Task: estimate the rev-vdW-DF2 result for monoclinic BaFeSO (space group P2₁/m, monoclinic).
Answer: calculated electronic band gap 0.21 eV

Q: What does revPBE0 give for BaAgAuF6 (space group C2)?
A: The calculated electronic band gap is 3.23 eV.

Q: What does B1WC give for orthorhombic BeZnSe₂ (space group Pna2₁, orthorhombic) (at p = 6 GPa)?
A: The calculated electronic band gap is 3.83 eV.

Q: What does B3PW91 give for CaMg2P2 (space group P-3m1) (-3.6% uniaxial strain along [0001])?
A: The calculated electronic band gap is 2.27 eV.

Task: estimate the MS-PBEl result for tetragonal MgCdO₂ (space group I4̄2d, tetragonal) (at p = 12 GPa).
Answer: calculated electronic band gap 1.70 eV

Task: estimate the r²SCAN result for orthorhombic YZrCu₂ (space group Amm2, orthorhombic).
Answer: calculated electronic band gap 0.00 eV

Task: estimate the r²SCAN result for rhombohedral TlInS₂ (space group R3m, rhombohedral).
Answer: calculated electronic band gap 1.15 eV
Experiment gives TlInS2 (layered, C2/c) a band gap of 2.28 eV (fundamental absorption edge).

Task: estimate the HSE06 result for rhombohedral Ga₂PAs (space group R3̄m, rhombohedral).
Answer: calculated electronic band gap 1.10 eV
In the lab, Ga2PAs (alloy, F-43m) shows a band gap of 2.0 eV (300 K).